Computed values

At the r²SCAN level, BaMg2MnS4 (I-42m, tetragonal) shows a mean atomic volume of 24 Å³/atom.
According to r²SCAN, Zn2SnGeN4 (P-42m, tetragonal) has a mean atomic volume of 12 Å³/atom.
According to r²SCAN+D4, LuBr3 (P63/mmc) has a mean atomic volume of 70 Å³/atom.
Measurements on KAuTe (P63/mmc) find a volume of 30.36 Å³/atom (diffraction). According to r²SCAN, KAuTe (P63/mmc, hexagonal) has a mean atomic volume of 31 Å³/atom.
According to r²SCAN, LiPbF3 (Cmcm, orthorhombic) has a mean atomic volume of 14 Å³/atom.
At the r²SCAN+rVV10 level, Ba4CaS5 (R-3m) shows a mean atomic volume of 31 Å³/atom.
According to r²SCAN, LuBiF6 (Fm-3m) has a mean atomic volume of 21 Å³/atom.
At the PBE level, MgMnSi2N4 (Pc, monoclinic) shows a mean atomic volume of 11 Å³/atom.
At the r²SCAN level, NaPt2AlO6 (P63/mcm, hexagonal) shows a mean atomic volume of 14 Å³/atom.
According to r²SCAN, Mn2Cr4TeSe7 (R3m, rhombohedral) has a mean atomic volume of 22 Å³/atom.
According to r²SCAN, Re5Ru2B4 (R-3m, rhombohedral) has a mean atomic volume of 12 Å³/atom.
In experiments on CaPtGe (Pnma), the volume is 19.59 Å³/atom (diffraction). According to PBE, CaPtGe (Pnma, orthorhombic) has a mean atomic volume of 20 Å³/atom.